DFT results

We ran HSE06 hybrid DFT on the point defect Vac_O[0] (4-fold site) in MgZn2WO6 (R3) (40-atom cell) and found that its calculated largest energy gap near the Fermi level is 2.094 eV and its calculated energy of the lowest unoccupied state relative to the highest occupied state is 2.094 eV.
When the point defect In_Ag in AgBC4N4 (P-43m) (1 in 4) is calculated with HSE06 hybrid DFT, the calculated largest energy gap near the Fermi level is 5.142 eV and the calculated energy of the lowest unoccupied state relative to the highest occupied state is 5.142 eV.
When In substituting for Si (site 1 of 2) in orthorhombic SiAs2 (Pbam) (1 in 16) is calculated with HSE06+D3(BJ), the calculated largest energy gap near the Fermi level is 0.894 eV and the calculated energy of the lowest unoccupied state relative to the highest occupied state is 0.000 eV.
When a neutral H interstitial in RbTlC2O6 (R-3) (30-atom cell) is calculated with DD-PBE0 (remark: doubtful), the calculated largest energy gap near the Fermi level is 2.403 eV.
We ran r²SCAN+D3(BJ) on the point defect Rh_Al in Ca4Al6O13 (I-43m) (1 in 12) and found that its calculated largest energy gap near the Fermi level is 1.488 eV and its calculated energy of the lowest unoccupied state relative to the highest occupied state is 0.813 eV.
We ran r²SCAN+D3(BJ) on Li2AgBiCl6 (R3) and found that its calculated largest energy gap near the Fermi level is 3.414 eV and its calculated energy of the lowest unoccupied state relative to the highest occupied state is 3.414 eV.
When the point defect I_Se (site 3 of 5) in ordered GeS0.125Se0.875 (Pm) (1 in 14) is calculated with rVV10, the calculated largest energy gap near the Fermi level is 0.791 eV and the calculated energy of the lowest unoccupied state relative to the highest occupied state is 0.000 eV.
We ran r2SCAN meta-GGA on the point defect Lu_Sr in Sr2MgTeO6 (C2/m) (1 in 6) and found that its calculated largest energy gap near the Fermi level is 2.815 eV and its calculated energy of the lowest unoccupied state relative to the highest occupied state is 0.000 eV.
We ran MS0 on the point defect Ir_Sr in tetragonal SrMoO4 (1 in 4) (remark: doubtful) and found that its calculated largest energy gap near the Fermi level is 1.293 eV.
We ran r2SCAN meta-GGA on Ba substituting for Sr in LiSr4B3N6 (Im-3m) (1 in 16) and found that its calculated largest energy gap near the Fermi level is 2.597 eV and its calculated energy of the lowest unoccupied state relative to the highest occupied state is 2.597 eV.
When KBaSb (P63/mmc) is calculated with HSE06 hybrid DFT, the calculated largest energy gap near the Fermi level is 0.833 eV and the calculated energy of the lowest unoccupied state relative to the highest occupied state is 0.833 eV.
We ran DFT-LDA on the point defect Bi_Se (next to 2 As) in As2Se5 (Fdd2) (1 in 20) and found that its calculated largest energy gap near the Fermi level is 0.252 eV and its calculated energy of the lowest unoccupied state relative to the highest occupied state is 0.000 eV.
We ran HSE06 hybrid DFT on the point defect Zn_Si in FeSi-type RuSi (1 in 16) and found that its calculated largest energy gap near the Fermi level is 0.536 eV and its calculated energy of the lowest unoccupied state relative to the highest occupied state is 0.000 eV. Experimentally, undoped RuSi (P213) has a band gap of 0.31 eV (activated resistivity).
We ran HSE06 hybrid DFT on ordered CdS0.6Te0.4 (R3m) and found that its calculated largest energy gap near the Fermi level is 0.697 eV and its calculated energy of the lowest unoccupied state relative to the highest occupied state is 0.697 eV. Measurements on CdS0.6Te0.4 (alloy) find an optical gap of 1.54 eV (film, direct allowed transition, Tauc plot).
We ran HSE06 hybrid DFT on Pb3SnS3Se (Cm) and found that its calculated largest energy gap near the Fermi level is 0.333 eV and its calculated energy of the lowest unoccupied state relative to the highest occupied state is 0.333 eV.
We ran r2SCAN meta-GGA on Se substituting for Cl (site 1 of 2) in Na2CaGeCl6 (R3) (1 in 24) and found that its calculated largest energy gap near the Fermi level is 3.000 eV and its calculated energy of the lowest unoccupied state relative to the highest occupied state is 0.703 eV.
When KTaO3 (C2/m) is calculated with SOGGA11-X, the calculated largest energy gap near the Fermi level is 7.913 eV and the calculated energy of the lowest unoccupied state relative to the highest occupied state is 7.913 eV. Experimentally, KTaO3 (perovskite, Pm-3m) has a band gap of 3.5 eV (approximate).
When tetragonal BiOCl is calculated with r²SCAN+D3(BJ), the calculated largest energy gap near the Fermi level is 3.025 eV and the calculated energy of the lowest unoccupied state relative to the highest occupied state is 3.025 eV. Experimentally, it has a band gap of 3.4 eV.
When V substituting for Sn in BaCu2SnSe4 (Ama2) (1 in 4) is calculated with HISS (remark: doubtful), the calculated largest energy gap near the Fermi level is 1.337 eV. When undoped BaCu2SnSe4 (orthorhombic, Ama2) is measured, the band gap is 1.72 eV.
When the point defect F_i[0] in NaSr3Be3B3O9F4 (R3m) (46-atom cell) is calculated with DD-r²SCANH, the calculated largest energy gap near the Fermi level is 5.713 eV, the calculated energy of the lowest unoccupied state relative to the highest occupied state is 3.616 eV, the cell spin magnetic moment is 1 Bohr magnetons and the largest on-site spin moment is 0.425 Bohr magnetons.
We ran r²SCAN+D4+SOC on a neutral Zn interstitial in CdZnSSe (Pm) (32-atom cell) and found that its calculated largest energy gap near the Fermi level is 0.270 eV and its calculated energy of the lowest unoccupied state relative to the highest occupied state is 0.260 eV. In experiments on Cd0.5Zn0.5S0.5Se0.5 (wurtzite, P63mc), the band gap is 2.45 eV (film, 300 K, optical transmission).
When Si substituting for O (site 3 of 4) in CaGe2O5 (Pbam) (1 in 20) is calculated with HSE06 hybrid DFT, the calculated largest energy gap near the Fermi level is 2.547 eV and the calculated energy of the lowest unoccupied state relative to the highest occupied state is 2.547 eV.
When the point defect Li_In (site 1 of 2) in 3R-InSe (12.5% Li) is calculated with HSEsol, the calculated largest energy gap near the Fermi level is 0.393 eV and the calculated energy of the lowest unoccupied state relative to the highest occupied state is 0.393 eV. Experiment gives undoped InSe (rhombohedral, R3m) a band gap of 1.32 eV (indirect).
When Ag substituting for Mn in a sheet of Ca2MnI6 (1 in 4) is calculated with DFT-LDA (remark: doubtful: the moment doesn't fit the electron count, so bands are partly filled on this k-mesh), the calculated largest energy gap near the Fermi level is 2.101 eV and the calculated energy of the lowest unoccupied state relative to the highest occupied state is 0.000 eV.
We ran r2SCAN meta-GGA on Fr4IrO4 (C2/m) (remark: not the ground state; doubtful) and found that its calculated largest energy gap near the Fermi level is 0.851 eV.
We ran HSE06 hybrid DFT on the point defect P_O (3-fold site) in Zn2WO4 (C2/c) (1 in 16) and found that its calculated largest energy gap near the Fermi level is 0.389 eV and its calculated energy of the lowest unoccupied state relative to the highest occupied state is 0.000 eV.
We ran HSE06 hybrid DFT on the point defect Vac_Cs[0] (15-fold site) in Cs2SbSnH (P-1) (30-atom cell) and found that its calculated largest energy gap near the Fermi level is 0.783 eV and its calculated energy of the lowest unoccupied state relative to the highest occupied state is 0.000 eV.
When Mg2Si (Fm-3m) is calculated with HSE03, the calculated largest energy gap near the Fermi level is 0.433 eV and the calculated energy of the lowest unoccupied state relative to the highest occupied state is 0.433 eV. Experiment gives it a band gap of 0.77 eV (antifluorite, 0 K).
When the point defect Vac_Br[0] in BaO6Br2 (C2/c) (36-atom cell) is calculated with DFT (PBEsol) (remark: doubtful), the calculated largest energy gap near the Fermi level is 1.522 eV.
When the point defect Ti_V in NaVO2F2 (P21) (1 in 4) is calculated with HSE06 hybrid DFT, the calculated largest energy gap near the Fermi level is 3.176 eV, the calculated energy of the lowest unoccupied state relative to the highest occupied state is 3.176 eV, the cell spin magnetic moment is 1 Bohr magnetons and the largest on-site spin moment is 0.815 Bohr magnetons.
When the point defect Sn_i[0] in CsKZnSn (P21/m) (32-atom cell) is calculated with HSE06 hybrid DFT, the calculated largest energy gap near the Fermi level is 0.484 eV and the calculated energy of the lowest unoccupied state relative to the highest occupied state is 0.484 eV.
We ran HSE06 hybrid DFT on a neutral Li interstitial in Na2HOBr (P21/m) (30-atom cell) and found that its calculated largest energy gap near the Fermi level is 4.563 eV and its calculated energy of the lowest unoccupied state relative to the highest occupied state is 0.000 eV.